Computed values

formula; symmetry; system; functional; remark; result; lab value
hexagonal MoSnS4 (molybdenum tin sulfide); P-6m2, hexagonal; -; HSEsol; -; calculated minimum direct band gap 1.461 eV; -
orthorhombic NiPtGeSi; Pmn21, orthorhombic; -; GGA-PBEsol; doubtful: it includes the strain energy of another functional's geometry; ΔE_f -0.51 eV/atom; -
hexagonal Cs2KCo2F9 (cesium potassium cobalt fluoride); P63/mmc, hexagonal; -; PBE+U; -; largest single-site spin moment (m_max) 3.230 μB; -
Li2SrNb2Se7; I4/mmm; -; MACE-MPA-0 (machine-learned potential); -; mean atomic volume 23.1 Å^3/atom; -
hexagonal molybdenum ditelluride; -; +1.5% strain along [11-20], no Poisson relaxation; rev-vdW-DF2; -; "strain energy 2.018 meV/atom; axial stress under uniaxial loading (tensile positive) 1.735 GPa"; -
trigonal WSn2S6 (tungsten tin sulfide); P-3m1, trigonal; -; GGA-PBE; doubtful: it includes the strain energy of another functional's geometry; ΔE_f -0.33 eV/atom; -
tetragonal Ga2AlAs3 (gallium aluminum arsenide); I-4m2, tetragonal; -; GGA-PBEsol; -; "Hill shear modulus 41.79 GPa; Young's modulus (Voigt–Reuss–Hill average) 104.7 GPa; stiffness matrix element C11 133.9 GPa; stiffness matrix element C12 26.08 GPa; stiffness matrix element C13 51.14 GPa"; -
rhombohedral Hg2Cd3S4Se; R3m, rhombohedral; -; GGA-PBE; -; mean atomic volume 27.2 Å^3/atom; -
orthorhombic KBSi2O6; P212121, orthorhombic; P = 3 GPa; r2SCAN meta-GGA; -; "cell parameter a 4.625 Å; lattice parameter b 9.811 Å; unit cell dimension c 10.32 Å; theoretical density 2.866 g/cm^3; average nearest-neighbor distance 1.638 Å; distance from potassium to the closest atom in its first coordination shell 2.615 Å"; KBSi2O6 (P212121): a = 4.704, b = 9.963, c = 10.435 Å (diffraction, on the paper's own axes)
La4Ni3O8; I4/mmm; -; revPBE; doubtful; N(E) within ~0.4 eV of E_F 0.293 states/eV per atom; -
rhombohedral In2PAs; R3m, rhombohedral; -; GGA-PBE; -; "cell parameter a 4.293 Å; unit cell dimension c 42.09 Å; theoretical density 4.976 g/cm^3; average nearest-neighbor distance 2.612 Å"; -
α-quartz silica; -; -; GW (G0W0 from PBE); -; calculated minimum direct band gap 9.213 eV; SiO2 (P42/mnm): optical gap 8.75 eV (single crystal, 290 K, optical absorption threshold)